[r2SCAN+D3(BJ)] NbWZr2S8 in P3m1, at 1.5 GPa: volume change = -3.341 %
[PBEsol] rhombohedral GaAl₃P₃Bi in #160: volume = 22.8 Å^3/atom
[CHGNet 0.3.0 (machine-learned potential)] rutile MgF₂ in #136, biaxial ε∥ = +3%, (110) plane: E_strain = 11.59 meV per atom, ⟨σ∥⟩ (tension positive) = 5.157 GPa
[LDA] 3R-GaSe, [11-20] axis strained by +1.5%, remaining dimensions unchanged: calculated minimum direct band gap = 0.645 eV; vs measured: unstrained GaSe (R3m): band gap = 2.0 eV
[WC] tetragonal Pd₄CuAgSn₂ in #129: average DOS within approximately ±0.4 eV of the Fermi level = 0.401 states/eV per atom
[rev-vdW-DF2] rhombohedral CIn₄Cl₆O in #160: volume = 30.4 Å^3/atom
[MACE-MPA-0 (machine-learned potential)] orthorhombic Ti₄C₃O in #65: volume = 10.1 Å^3/atom
[PBEsol] tetragonal WFe₂Ni in #123, biaxial ε∥ = -0.8%, (001) plane: unit-cell parameter a = 3.580 Å, cell parameter along the c axis = 3.551 Å, density = 12.92 g/cc, mean nearest-neighbour distance = 2.521 Å, minimum first-shell distance around Fe = 2.521 Å, longest Fe–neighbour distance in the first coordination sphere = 2.531 Å